DFT results

formula, symmetry, case, method, remark, result, expt.
Mg3NiMn2O6, "P-3m1, #164", -, r2SCAN+U, -, D_calc 4.76 g cm⁻³; energy relative to competing phases 18 meV/atom, -
tin(IV) fluoride, "F222, #22", -, PBE, -, cell volume per atom 23 Å^3/atom, SnF4 (I4/mmm): volume = 13.01 Å³/atom (diffraction)
Se4SCl2, C2, -, r2SCAN+rVV10, -, formation enthalpy -0.1 eV atom⁻¹, -
Cs3NiCl5, P63/mcm, -, r2SCAN+U, the magnetic order is undecided, maximum local moment m_max 1.71 Bohr magnetons; saturation magnetic polarisation Js 0.08 T; energy gain of the FM state over the most stable alternative spin configuration 0.0 meV per magnetic atom, -
BaCu2PdO4, P4/mmm, -, r2SCAN, -, total magnetic moment per atom 0.0 Bohr magnetons per atom, -
InReO4, "I41/a, #88", -, HSE06, -, computed Eg (direct) 2.67 eV, -
anti-Ruddlesden–Popper Ca4As2O, I4/mmm, -, PBE, -, cell volume per atom 23 Å^3/atom, -
Cu2Mg(PO4)2, P1, -, r2SCAN, the crystal is unstable, ΔE for O2 release 2.91 eV per molecule, -
BaEu2(BO3)2, "C2, #5", -, r2SCAN, -, cell volume per atom 16 Å^3/atom, -
Sr2CuMnO5, "P42/mmc, #131", -, r2SCAN, -, formation enthalpy -2.3 eV atom⁻¹, -
Mg8Zr2As3Se7, "R3m, #160", no spin, r2SCAN+rVV10, -, cell volume per atom 20 Å^3/atom, -
VPtAl, F-43m, -, r2SCAN+rVV10, -, total magnetic moment per atom 0.0 Bohr magnetons per atom, -
CaAc2Te2F4, "P-3m1, #164", -, HSE06, -, total magnetic moment per atom 0.0 Bohr magnetons per atom, -
B14Se5, "C2, #5", -, r2SCAN+rVV10, -, formation enthalpy -0.2 eV atom⁻¹, -
CrPSe2S, "Fdd2, #43", -, PBE, -, maximum local moment m_max 2.73 Bohr magnetons; saturation magnetic polarisation Js 0.31 T; energy gain of the FM state over the most stable alternative spin configuration 27 meV per magnetic atom, -
Mn4PBr5, "C2/m, #12", -, r2SCAN+U+rVV10, -, maximum local moment m_max 4.42 Bohr magnetons; saturation magnetic polarisation Js 0.00 T; energy gain of the FM state over the most stable alternative spin configuration -63 meV per magnetic atom, -